Simulation summary

HCrO2 (Pmn21) | PBE+U (remark: not the ground state) | computed electronic band gap 2.17 eV; vs experimental value: HCrO2 (phase not stated): optical gap 3.0 eV (n-type inner layer of passive film on Cr, pH 8.5 buffer, photocurrent spectroscopy)
Ba2CaTi3O9 (P-3m1) | hybrid DFT (HSE06) | computed electronic band gap 3.26 eV
PbSiS4 (P-4m2) | HSEsol | computed electronic band gap 1.54 eV
SrCuSb (P63/mmc) | DFT (r2SCAN) (remark: doubtful: so small a gap may close between the k-points) | computed electronic band gap 0.07 eV
sodium antimonite (P4mm), biaxial ε∥ = +1%, (110) plane | HSE06@PBE | computed electronic band gap 1.59 eV
theta-alumina (C2/m) | HSE06@PBE | computed electronic band gap 6.29 eV; vs experimental value: band gap 7.4 eV (θ)
VCr2AlO6 (R3) | HSEsol (remark: not the ground state) | computed electronic band gap 3.09 eV
Zn2SnGeO6 (R3), (10-10)-plane biaxial strain: +1.6%, cell clamped out of plane | HSE06@PBE | computed electronic band gap 2.90 eV
IrCo (R-3m), +1.2% uniaxial strain along [0001] | optB88-vdW | computed electronic band gap 0.00 eV
TiAl4 (R-3m) | LAK | computed electronic band gap 0.00 eV
2H-SiGe | HSE06@PBE | computed electronic band gap 0.97 eV; vs experimental value: Si0.5Ge0.5 (alloy, amorphous): optical gap 1.45 eV (film, hydrogenated a-Si,Ge:H, about 50 at.% Ge, glow discharge, Tauc plot)
Co4Pt2TiNiAl8 (Imm2), biaxial ε∥ = +3%, (001) plane | DFT (PBE) | computed electronic band gap 0.00 eV
AuAlPCl (R3m) | hybrid DFT (HSE06) | computed electronic band gap 0.00 eV
Ba2SnTiO6 (P4mm) | PBEsol+U | computed electronic band gap 2.14 eV
TiIrNi2Si4 (Pm) | DFT (LDA) | computed electronic band gap 0.00 eV
w-boron nitride | hybrid DFT (HSE06) | computed electronic band gap 6.58 eV; vs experimental value: BN (hexagonal, P63/mmc): band gap 6.0 eV
titanium diselenide (Fm-3m), under 2 GPa pressure | DFT (LDA) | computed electronic band gap 0.00 eV; vs experimental value: TiSe2 (1T, normal state (1x1x1), P-3m1) at ambient pressure: band gap 0.08 eV (300 K, ARPES)
thallium monoselenide (I4/mcm) | SCAN | computed electronic band gap 0.00 eV; vs experimental value: band gap 0.73 eV (tetragonal, single crystal, indirect, optical absorption)
rock-salt BaSe (Fm-3m) | HSE06@PBE | computed electronic band gap 2.71 eV; vs experimental value: band gap 3.6 eV
WMo3Se8 (Pmm2), +0.75% strain applied along the [100] axis | rev-vdW-DF2 | computed electronic band gap 0.82 eV
Nb2Cr2CN (P4mm), -4.5% [100] uniaxial strain, lateral dimensions fixed | DFT (PBEsol) | computed electronic band gap 0.00 eV
PZT 50/50 (R3m) | GW (G0W0@PBE) | computed electronic band gap 3.81 eV
MgCdZn2Te4 (P3m1) | WC | computed electronic band gap 0.98 eV
NbSi4CGe4 (R3m) | LDA+SOC | computed electronic band gap 0.00 eV
In3BN4 (Pm) | mBJ | computed electronic band gap 0.96 eV
columbite titanium dioxide, -0.5% strain applied along the [001] axis | r²SCAN0 | computed electronic band gap 5.30 eV; vs experimental value: TiO2 (Pbcn): optical gap 3.18 eV (nanostructure, roughly, taken as an indirect gap, at an unstated temperature, by EELS and diffuse reflectance, on a nanocrystalline powder)
Be3MgO4 (I-42m), biaxial ε∥ = -0.5%, (100) plane | DFT (PBE) | computed electronic band gap 5.71 eV
AlCoO3 (Pm-3m) | DFT (LDA) | computed electronic band gap 0.00 eV
Mn2Se3 (R-3) | AM05 | computed electronic band gap 0.00 eV
copper(II) sulfide (P63mc), under 12 GPa pressure | DFT (PBEsol) | computed electronic band gap 0.00 eV
TiTaSnS6 (P3m1), under 4 GPa pressure | vdW-DF-C09 | computed electronic band gap 0.00 eV
In2PAs (P-4m2), biaxial ε∥ = -1.5%, (001) plane | DFT (PBEsol) | computed electronic band gap 0.00 eV